At the HSE06+D3 level, ordered In0.75Ga0.25Se (R3m) (-1% (0001) biaxial strain) shows a length of lattice vector a of 3.914 Å, a length of lattice vector c of 52.04 Å, a crystal density of 5.268 g/cc, an average distance from each atom to its closest neighbor of 2.588 Å, a minimum distance from In to its nearest neighbors of 2.613 Å and a distance from In to its farthest first-shell neighbor of 2.785 Å.
At the r2SCAN level, ordered PbS0.25Se0.25Te0.5 (Imma) shows a length of lattice vector a of 8.913 Å, a b lattice parameter of 8.916 Å, a length of lattice vector c of 12.61 Å, a crystal density of 7.923 g/cc, an average distance from each atom to its closest neighbor of 3.098 Å and a minimum distance from S to its nearest neighbors of 3.040 Å.
According to PBEsol, MoCo7 intermetallic (P-6m2) has a length of lattice vector a of 4.995 Å, a length of lattice vector c of 3.979 Å, a crystal density of 9.823 g/cc and an average distance from each atom to its closest neighbor of 2.441 Å.
According to HSE06, Cd4HgZnTe6 (P3m1) (+2% uniaxial strain along [0001]) has a length of lattice vector a of 4.559 Å, a length of lattice vector c of 23.07 Å, a crystal density of 5.923 g/cc, an average distance from each atom to its closest neighbor of 2.803 Å, a minimum distance from Te to its nearest neighbors of 2.695 Å and a distance from Te to its farthest first-shell neighbor of 2.869 Å.
According to HSE06, the strontium tin oxide Sr2Sn3O8 (C2/m) has a length of lattice vector a of 11.93 Å, a b lattice parameter of 6.430 Å, a length of lattice vector c of 5.405 Å, a crystal density of 5.633 g/cc, an average distance from each atom to its closest neighbor of 2.119 Å and a conventional-cell β of 110.4 degrees.
According to HSE06, the thallium nickel aluminum fluoride TlNiAlF6 (P312) (+3.6% (0001) biaxial strain) has a length of lattice vector a of 5.346 Å, a length of lattice vector c of 5.955 Å, a crystal density of 4.551 g/cc, an average distance from each atom to its closest neighbor of 1.974 Å, a minimum distance from F to its nearest neighbors of 1.837 Å and a distance from F to its farthest first-shell neighbor of 2.059 Å.
According to r2SCAN, W2NbGe2Si4 (Fmm2) has a length of lattice vector a of 4.631 Å, a b lattice parameter of 8.036 Å, a length of lattice vector c of 13.87 Å, a crystal density of 9.244 g/cc, an average distance from each atom to its closest neighbor of 2.639 Å and a minimum distance from Si to its nearest neighbors of 2.620 Å.
At the r2SCAN level, Ag7Cu3 intermetallic (C2/m) (at 4 GPa) shows a length of lattice vector a of 9.475 Å, a b lattice parameter of 2.855 Å, a length of lattice vector c of 11.24 Å, a crystal density of 10.42 g/cc, an average distance from each atom to its closest neighbor of 2.654 Å and a minimum distance from Ag to its nearest neighbors of 2.589 Å.
At the HSE06 level, AlLiSiGeO6 (P2) shows a length of lattice vector a of 5.306 Å, a b lattice parameter of 5.613 Å, a length of lattice vector c of 5.344 Å, a crystal density of 2.768 g/cc, an average distance from each atom to its closest neighbor of 1.695 Å and a conventional-cell β of 119.6 degrees.
At the PBEsol level, Mn5In intermetallic (Cmmm) (ε_[010] = -1%, uniaxial) shows a length of lattice vector a of 3.846 Å, a b lattice parameter of 9.978 Å, a length of lattice vector c of 3.836 Å, a crystal density of 8.788 g/cc, an average distance from each atom to its closest neighbor of 2.413 Å and a minimum distance from Mn to its nearest neighbors of 2.277 Å.
In the lab, unstrained NpSi2 (I41/amd) shows a density of 9.08 g/cm³ (X-ray). At the PBEsol level, NpSi2 (C2/c) (+2% biaxial strain in the (010) plane) shows a length of lattice vector a of 5.597 Å, a b lattice parameter of 5.444 Å, a length of lattice vector c of 7.670 Å, a crystal density of 8.919 g/cc, an average distance from each atom to its closest neighbor of 2.518 Å and a minimum distance from Np to its nearest neighbors of 2.957 Å.
According to PBEsol, the lead nickel bismuth fluoride PbNiBiF (P4/nmm) has a length of lattice vector a of 3.900 Å, a length of lattice vector c of 10.50 Å, a crystal density of 10.27 g/cc, an average distance from each atom to its closest neighbor of 2.556 Å, a minimum distance from Pb to its nearest neighbors of 2.519 Å and a distance from Pb to its farthest first-shell neighbor of 2.519 Å.
At the r2SCAN level, Mo3Cr2 intermetallic (P4/mmm) shows a length of lattice vector a of 3.036 Å, a length of lattice vector c of 15.17 Å, a crystal density of 9.309 g/cc, an average distance from each atom to its closest neighbor of 2.620 Å, a minimum distance from Mo to its nearest neighbors of 2.611 Å and a distance from Mo to its farthest first-shell neighbor of 3.247 Å.
According to r2SCAN, the scandium indium nitride Sc5InN6 (P4/mmm) (-2% (001) biaxial strain) has a length of lattice vector a of 3.141 Å, a length of lattice vector c of 13.84 Å, a crystal density of 5.154 g/cc, an average distance from each atom to its closest neighbor of 2.221 Å, a minimum distance from N to its nearest neighbors of 2.221 Å and a distance from N to its farthest first-shell neighbor of 2.401 Å.
At the r2SCAN level, BiVCl6 (R-3) (+1% uniaxial strain along [0001]) shows a length of lattice vector a of 6.308 Å, a length of lattice vector c of 17.50 Å, a crystal density of 3.904 g/cc, an average distance from each atom to its closest neighbor of 2.434 Å, a minimum distance from Bi to its nearest neighbors of 2.740 Å and a distance from Bi to its farthest first-shell neighbor of 2.740 Å.
At the PBEsol level, Co7Ni5 intermetallic (Pmm2) (ε_[001] = +1%, uniaxial) shows a length of lattice vector a of 2.436 Å, a b lattice parameter of 7.330 Å, a length of lattice vector c of 7.007 Å, a crystal density of 9.371 g/cc, an average distance from each atom to its closest neighbor of 2.432 Å and a minimum distance from Ni to its nearest neighbors of 2.436 Å.
At the PBEsol level, the lanthanum aluminum lead germanide La2Al2Pb3Ge (P3m1) (ε_[11-20] = +0.8%, uniaxial) shows a length of lattice vector a of 4.834 Å, a length of lattice vector c of 10.82 Å, a crystal density of 7.732 g/cc, an average distance from each atom to its closest neighbor of 2.936 Å, a minimum distance from Pb to its nearest neighbors of 2.806 Å and a distance from Pb to its farthest first-shell neighbor of 2.867 Å.
According to PBEsol, FePt5 (Cmmm) (spins alternating (001) planes) has a length of lattice vector a of 3.859 Å, a b lattice parameter of 11.66 Å, a length of lattice vector c of 3.877 Å, a crystal density of 19.64 g/cc and an average distance from each atom to its closest neighbor of 2.701 Å.
At the rev-vdW-DF2 level, the niobium platinum sulfide NbPtS4 (P2/m) shows a length of lattice vector a of 5.574 Å, a b lattice parameter of 3.513 Å, a length of lattice vector c of 5.984 Å, a crystal density of 5.900 g/cc, an average distance from each atom to its closest neighbor of 2.434 Å and a conventional-cell β of 90.75 degrees.
Experiment gives Mo2B (I4/mcm) a = 5.543, c = 4.735 Å (experimental value quoted from Kiessling) and a density of 9.26 g/cm³ (tetragonal). According to r2SCAN, CuAl2-type Mo2B has a length of lattice vector a of 5.538 Å, a length of lattice vector c of 4.751 Å, a crystal density of 9.242 g/cc and an average distance from each atom to its closest neighbor of 2.375 Å.
According to r2SCAN, Ni3TiSiGe (P-6m2) has a length of lattice vector a of 4.148 Å, a length of lattice vector c of 5.009 Å, a crystal density of 7.223 g/cc and an average distance from each atom to its closest neighbor of 2.412 Å.
At the r2SCAN level, V3CP (Cmcm) shows a length of lattice vector a of 3.111 Å, a b lattice parameter of 9.626 Å, a length of lattice vector c of 7.485 Å, a crystal density of 5.801 g/cc, an average distance from each atom to its closest neighbor of 2.085 Å and a minimum distance from V to its nearest neighbors of 1.970 Å.
According to r2SCAN, the lutetium copper oxide LuCu2O4 (I4_1/a) has a length of lattice vector a of 5.576 Å, a length of lattice vector c of 9.509 Å, a crystal density of 8.223 g/cc, an average distance from each atom to its closest neighbor of 1.940 Å, a minimum distance from O to its nearest neighbors of 1.875 Å and a distance from O to its farthest first-shell neighbor of 1.897 Å.
At the rev-vdW-DF2 level, VHfSe3Te (Pm) (FM state) shows a length of lattice vector a of 6.252 Å, a b lattice parameter of 3.607 Å, a length of lattice vector c of 12.60 Å, a crystal density of 6.946 g/cc, an average distance from each atom to its closest neighbor of 2.592 Å and a conventional-cell β of 90.02 degrees.
According to r2SCAN, PbSnHgTe3 (Imm2) has a length of lattice vector a of 4.511 Å, a b lattice parameter of 6.317 Å, a length of lattice vector c of 13.37 Å, a crystal density of 7.927 g/cc and an average distance from each atom to its closest neighbor of 3.122 Å.
At the r2SCAN+D3(BJ) level, HfNAt (Pmmn) shows a length of lattice vector a of 3.748 Å, a b lattice parameter of 4.090 Å, a length of lattice vector c of 9.662 Å, a crystal density of 9.024 g/cc and an average distance from each atom to its closest neighbor of 2.425 Å.
Experimentally, unstrained TaB2 (AlB2 type, P6/mmm) has a density of 12.6 g/cm³ (X-ray). Experimentally, unstrained TaB2 (hexagonal, P6/mmm) has a = 3.088, c = 3.226 Å. At the r2SCAN level, AlB2-type TaB2 (ε_[11-20] = +3.6%, uniaxial) shows a length of lattice vector a of 3.112 Å, a length of lattice vector c of 3.265 Å, a crystal density of 12.05 g/cc, an average distance from each atom to its closest neighbor of 1.985 Å, a minimum distance from Ta to its nearest neighbors of 2.418 Å and a distance from Ta to its farthest first-shell neighbor of 2.452 Å.
According to HSE06, Cu2B2S3Se (P1) (C2 order with 50% unlike pairs) has a length of lattice vector a of 5.051 Å, a b lattice parameter of 5.158 Å, a length of lattice vector c of 5.762 Å, a crystal density of 4.546 g/cc and an average distance from each atom to its closest neighbor of 2.039 Å.
In experiments on In2Si2O7 (C2/m), a = 6.626, b = 8.604, c = 4.707 Å (single crystal, 300 K, single-crystal X-ray diffraction, on the paper's own axes). In experiments on unstrained In2Si2O7 (C2/m), the density is 5112 kg/m³. At the HSE06 level, thortveitite-type In2Si2O7 (ε_[001] = +0.8%, uniaxial) shows a length of lattice vector a of 6.625 Å, a b lattice parameter of 8.624 Å, a length of lattice vector c of 4.755 Å, a crystal density of 4.990 g/cc, an average distance from each atom to its closest neighbor of 1.716 Å and a minimum distance from Si to its nearest neighbors of 1.611 Å.
At the r2SCAN level, Nb10Mo intermetallic (C2/m) shows a length of lattice vector a of 13.50 Å, a b lattice parameter of 4.686 Å, a length of lattice vector c of 7.097 Å, a crystal density of 8.715 g/cc, an average distance from each atom to its closest neighbor of 2.787 Å and a conventional-cell β of 119.5 degrees.
At the HSE06 level, SrPb4Se4S (Immm) shows a length of lattice vector a of 4.352 Å, a b lattice parameter of 6.139 Å, a length of lattice vector c of 21.78 Å, a crystal density of 7.218 g/cc, an average distance from each atom to its closest neighbor of 3.057 Å and a minimum distance from Se to its nearest neighbors of 3.071 Å.
According to r2SCAN+rVV10, GeSb4Se7 (P-3m1) (at 8 GPa) has a length of lattice vector a of 3.889 Å, a length of lattice vector c of 21.10 Å, a crystal density of 6.682 g/cc, an average distance from each atom to its closest neighbor of 2.744 Å, a minimum distance from Sb to its nearest neighbors of 2.735 Å and a distance from Sb to its farthest first-shell neighbor of 2.904 Å.